crystal, space group, case, theory, remark, result, measured
Ti2Hf2CN3, No. 44, -, GGA-PBEsol, -, lowest zone-center optical phonon frequency (negative if imaginary) 154.7 cm⁻¹; dimensionless electron–phonon coupling λel-ph 0.534; conduction-electron mean free path at 300 K 5.285 nm, -
gallium antimonide (GaSb), -, "biaxial ε∥ = -3%, (110) plane", GGA-PBEsol, -, "lowest zone-center optical phonon frequency (negative if imaginary) 225.9 cm⁻¹; direction-averaged lattice contribution to the thermal conductivity at 300 K 29.86 W/(m·K); mean phonon thermal conductivity κph at 300 K, excluding phonon-isotope scattering 30.75 W/(m·K)", "unstrained GaSb (cubic, F-43m): thermal conductivity = 0.35 W/(cm K) (298 K)"
wurtzite indium arsenide, No. 186, "biaxial ε∥ = -4.5%, (0001) plane", r²SCAN, -, "lowest zone-center optical phonon frequency (negative if imaginary) 38.00 cm⁻¹; direction-averaged lattice contribution to the thermal conductivity at 300 K 22.26 W/(m·K); lattice thermal conductivity perpendicular to the c axis at 300 K 20.47 W/(m·K); c-axis lattice thermal conductivity at 300 K 25.85 W/(m·K); mean phonon thermal conductivity κph at 300 K, excluding phonon-isotope scattering 22.31 W/(m·K)", "InAs (P63mc): thermal conductivity = 14 W/(m K) (nanostructure, 70 nm, along c, 295 K, 3-omega on suspended single nanowires)"
coloradoite (mercury telluride), -, -1.5% axial strain in the [110] direction, GGA-PBEsol, -, lowest zone-center optical phonon frequency (negative if imaginary) 109.8 cm⁻¹, -
yttrium dialuminide (YAl2), No. 191, "biaxial ε∥ = -2%, (0001) plane", r²SCAN, -, lowest zone-center optical phonon frequency (negative if imaginary) 157.7 cm⁻¹, -
LaAlSeS, No. 6, "biaxial ε∥ = -1.6%, (001) plane", GGA-PBEsol, "doubtful: differences from other cells or methods may come from unequal k-meshes, smearings or other settings", lowest zone-center optical phonon frequency (negative if imaginary) 115.3 cm⁻¹, -
CaSnP2O8, No. 12, -, GGA-PBEsol, -, lowest zone-center optical phonon frequency (negative if imaginary) 28.85 cm⁻¹; average high-frequency dielectric constant 3.051; directionally averaged long-wavelength refractive index 1.747, -
rock-salt TaC, Fm-3m, -0.5% biaxial strain in the (110) plane, HSE, -, lowest zone-center optical phonon frequency (negative if imaginary) 569.5 cm⁻¹, -
Y2AlSi2, No. 71, "(001) biaxial strain, ε∥ = +1%, ε⊥ = 0", GGA-PBEsol, -, lowest zone-center optical phonon frequency (negative if imaginary) 138.7 cm⁻¹, -
Al2BP2As, P3m1, -, PET-MAD-S 1.6+D3(BJ) (machine-learned potential), -, "lowest zone-center optical phonon frequency (negative if imaginary) 100.6 cm⁻¹; direction-averaged lattice contribution to the thermal conductivity at 300 K 61.46 W/(m·K); lattice thermal conductivity perpendicular to the c axis at 300 K 66.01 W/(m·K); c-axis lattice thermal conductivity at 300 K 52.37 W/(m·K); mean phonon thermal conductivity κph at 300 K, excluding phonon-isotope scattering 61.88 W/(m·K)", -
SrAlO3, No. 221, [110]–[001] shear strain: +1.5%, HSE, -, lowest zone-center optical phonon frequency (negative if imaginary) 196.2 cm⁻¹, -
ScHfIrAg, No. 216, -, GGA-PBEsol, -, lowest zone-center optical phonon frequency (negative if imaginary) 76.95 cm⁻¹; dimensionless electron–phonon coupling λel-ph 0.717; conduction-electron mean free path at 300 K 2.881 nm, -
LaNi2Ga2, No. 139, in the LaAg2Ga2 lattice, PET-OMat-S (machine-learned potential), -, lowest zone-center optical phonon frequency (negative if imaginary) -41.13 cm⁻¹, -
Ag2Pt5, No. 139, in the Ag2Ru5 lattice, PET-MAD-S 1.6 (machine-learned potential), -, lowest zone-center optical phonon frequency (negative if imaginary) 42.66 cm⁻¹, -
In2Al2NP3, No. 38, "biaxial ε∥ = -1.5%, (001) plane", MACE-MPA-0+D3(BJ) (machine-learned potential), -, lowest zone-center optical phonon frequency (negative if imaginary) 54.41 cm⁻¹, -
RaCaSe2, No. 166, in the RaPbSe2 lattice, HSE, -, lowest zone-center optical phonon frequency (negative if imaginary) 72.78 cm⁻¹, -
GaScIn2N4, No. 8, "biaxial ε∥ = -1%, (100) plane", MACE-MPA-0 (machine-learned potential), -, lowest zone-center optical phonon frequency (negative if imaginary) 95.30 cm⁻¹, -
ScNi4Al, No. 65, -, HSE03, -, lowest zone-center optical phonon frequency (negative if imaginary) 88.84 cm⁻¹, -
SnPb3Se3Te, No. 160, -, GGA-PBEsol, -, lowest zone-center optical phonon frequency (negative if imaginary) 32.60 cm⁻¹, -
Fe2AlB2, Cmmm, -, GGA-PBEsol, -, lowest zone-center optical phonon frequency (negative if imaginary) 210.6 cm⁻¹, -
InGaAsBi, No. 24, -, r²SCAN, "metallic, and in good metals electrons carry most of the heat; the lattice part leaves out scattering by electrons, so may be too high", "lowest zone-center optical phonon frequency (negative if imaginary) 40.88 cm⁻¹; direction-averaged lattice contribution to the thermal conductivity at 300 K 5.154 W/(m·K); mean phonon thermal conductivity κph at 300 K, excluding phonon-isotope scattering 5.162 W/(m·K)", -
Y3LuB4, No. 8, "biaxial ε∥ = +1.6%, (001) plane", MACE-MPA-0 (machine-learned potential), -, lowest zone-center optical phonon frequency (negative if imaginary) 79.41 cm⁻¹, -
NiGeO3, No. 161, in the NiSnO3 lattice, r²SCAN, -, lowest zone-center optical phonon frequency (negative if imaginary) 106.6 cm⁻¹, -
ScPt2Zn, No. 139, -0.75% axial strain in the [100] direction, r²SCAN, -, lowest zone-center optical phonon frequency (negative if imaginary) 100.3 cm⁻¹, -